DFT results

LiZnN in R3m by PET-OMat-S (machine-learned potential) → V/N 12.3 Å^3/atom; vs expt.: LiZnN (F-43m): volume 9.67 Å³/atom (diffraction)
YRu₂GeSi in I4mm by DFT (r2SCAN) → V/N 17.1 Å^3/atom
Mg₂CdHgTe₄ in P3m1, (0001)-plane biaxial strain: +2% by WC → V/N 34.6 Å^3/atom
GaMoO4F in P4/nmm, at 8 GPa by SOGGA → V/N 12.2 Å^3/atom
ordered Ga₀.₂₅Al₀.₇₅N in P-43m by vdW-DF2 → V/N 11.3 Å^3/atom
Cd2HgMgS4 in R3m by DFT (r2SCAN) → V/N 24.9 Å^3/atom
In₂GaAlP₄ in R3m by DFT (r2SCAN) → V/N 23.0 Å^3/atom
YbPdCu₄ in F-43m by optB88-vdW → V/N 14.4 Å^3/atom
MgGa2HfO6 in R3 by r2SCAN+D3(BJ) → V/N 10.4 Å^3/atom
fluorite cadmium fluoride, -2.25% uniaxial strain parallel to [111] by PBEsol+D3 → V/N 12.9 Å^3/atom; vs expt.: unstrained CdF2 (Fm-3m): volume 13.03 Å³/atom (diffraction)
H₄GeNCl₃ in R3 by vdW-DF2 → V/N 18.8 Å^3/atom
BiSbNb2O8 in Cm by HISS → V/N 13.8 Å^3/atom
CaAs₂N₄ in Cc by PET-OMat-S (machine-learned potential) → V/N 14.4 Å^3/atom
titanium nitride in P-6m2 by hybrid DFT (HSE06) → V/N 9.7 Å^3/atom; vs expt.: TiN (Fm-3m): volume 9.51 Å³/atom (diffraction)
alpha-As2Te3 in C2/m, -4.5% uniaxial strain along [001] by SCAN+rVV10 → V/N 28.0 Å^3/atom; vs expt.: unstrained As2Te3 (C2/m): volume 28.45 Å³/atom (diffraction)
InAl₂P₃ in Imm2 by GFN1-xTB (tight binding) → V/N 23.0 Å^3/atom